Simulation summary

With HISS, we obtain for a (100) slab of dicopper oxide (Cu$_2$O) (space group P4$_3$2$_1$2, no. 96) (d$_{slab}$ = 3.7 Å) (remark: doubtful: a label or description may not fit the structure that was computed) a conduction band minimum below the vacuum level of 4.73 eV. Experimentally, Cu2O (cuprite, Pn-3m) has an electron affinity of 3.1 eV (300 K, approximate value).
Calculations on the (110) surface of HfO2 (space group Pca21) (3.6 Å film) with r²SCAN yield a conduction band minimum below the vacuum level of 1.89 eV. Measurements on HfO2 (phase not stated) find an electron affinity of 2.5 eV.
With PBEsol, we obtain for a (11$\bar{2}$0) slab of Sr$_2$AgO$_2$Br (space group R$\bar{3}$m, no. 166) (d$_{slab}$ = 6.0 Å) a conduction band minimum below the vacuum level of 1.84 eV.
Calculations on a (11$\bar{2}$0) slab of NiGeO$_3$ (space group R$\bar{3}$, no. 148) (d$_{slab}$ = 4.9 Å) with r²SCAN yield a conduction band minimum below the vacuum level of 5.43 eV.
Calculations on a (0001) slab of trigonal bismuth fluoride (d$_{slab}$ = 7.2 Å) with r²SCAN+SOC yield a conduction band minimum below the vacuum level of 4.09 eV.
With r²SCAN, we obtain for the (001) surface of CrBr2 (space group P42/mnm) (9.4 Å film) a conduction band minimum below the vacuum level of 4.92 eV.
Calculations on the (100) surface of MgZn4S4Se (space group Imm2) (7.7 Å film) with PBEsol yield a conduction band minimum below the vacuum level of 3.62 eV.
Calculations on a (110) slab of Bi$_3$SbS$_6$ (space group Cmc2$_1$, no. 36) (d$_{slab}$ = 8.5 Å) with PBEsol yield a conduction band minimum below the vacuum level of 4.38 eV.
With PBE0@PBE, we obtain for a two-dimensional crystal of α-germanium(II) sulfide (4-layer stack) a conduction band minimum below the vacuum level of 2.99 eV. In experiments on GeS (Pnma), the electron affinity is 4.11 eV (photoemission ionisation energy minus band gap).
Calculations on a (11$\bar{2}$0) slab of BaCu$_2$Se$_2$ (space group P$\bar{3}$m1, no. 164) (d$_{slab}$ = 10.4 Å) with PBEsol yield a conduction band minimum below the vacuum level of 2.57 eV.
Calculations on a (110) slab of MgSn$_2$Sb$_2$ (space group Cmc2$_1$, no. 36) (d$_{slab}$ = 9.1 Å) with LDA yield a conduction band minimum below the vacuum level of 4.27 eV.
With N12-SX, we obtain for a two-dimensional crystal of CoTeBr (space group C2/m, no. 12) (1-layer) a conduction band minimum below the vacuum level of 3.78 eV.
Calculations on a neutral S-site vacancy (VS) (site 2 of 3) in a sheet of Hf$_2$PtS$_3$Se$_3$ (simulation box of 27 atoms) with HSE06 yield a conduction band minimum below the vacuum level of 5.48 eV.
Calculations on a (11$\bar{2}$0) slab of Rb$_4$BeP$_2$ (space group R$\bar{3}$m, no. 166) (d$_{slab}$ = 8.6 Å) with PBEsol yield a conduction band minimum below the vacuum level of 2.22 eV.
With HISS, we obtain for a (010) slab of scandium sesquitelluride (Sc$_2$Te$_3$) (space group Immm, no. 71) (d$_{slab}$ = 8.7 Å) a conduction band minimum below the vacuum level of 4.01 eV.
With PBEsol, we obtain for a (001) slab of low-temperature orthorhombic sodium cyanide (space group Pmmn, no. 59) (d$_{slab}$ = 9.7 Å) a conduction band minimum below the vacuum level of 2.79 eV.
With r²SCAN, we obtain for a (001) surface slab of ordered Cd$_{0.5}$Hg$_{0.5}$Te (film thickness ~12 Å, plane indexed on the ordered lattice, S replacing the outermost Te atoms) a conduction band minimum below the vacuum level of 4.37 eV.
With r²SCAN, we obtain for a (110) slab of Ga$_2$SiS (space group I$\bar{4}$2d, no. 122) (d$_{slab}$ = 5.9 Å) a conduction band minimum below the vacuum level of 4.81 eV.
Calculations on a (100) slab of ordered In$_{0.5}$Ga$_{0.5}$S (space group P2$_1$/m, no. 11) (d$_{slab}$ = 12.7 Å) with HISS yield a conduction band minimum below the vacuum level of 3.89 eV.
With PBEsol, we obtain for a (010) slab of Sr$_2$AlGeP (space group P2$_1$/m, no. 11) (d$_{slab}$ = 8.5 Å) a conduction band minimum below the vacuum level of 2.64 eV.
Calculations on a (010) slab of ordered PbSnSe$_{0.5}$Te$_{1.5}$ (space group C2/m, no. 12) (d$_{slab}$ = 11.1 Å) with HSE06 yield a conduction band minimum below the vacuum level of 4.17 eV.
With r²SCAN+D3(BJ), we obtain for a sheet of Ga4Se3S (space group Cm) (1 layer) (remark: doubtful) a conduction band minimum below the vacuum level of 3.64 eV.
With mBEEF, we obtain for a two-dimensional crystal of TiSn$_2$S$_2$Se$_4$ (space group C2/m, no. 12) (1-layer) a conduction band minimum below the vacuum level of 5.85 eV.
Calculations on the (11-20) surface of SrPdTe (space group P-6m2) (9.2 Å film) with sX-LDA (remark: doubtful: this k-mesh is coarse for a metal) yield a conduction band minimum below the vacuum level of 3.26 eV.